Computed values

wurtzite GaN (P63mc), +0.75% biaxial strain in the (0001) plane by r2SCAN → V/N 11.8 Å³/atom [experimental value: unstrained GaN (P63mc): volume = 11.52 Å³/atom (diffraction)]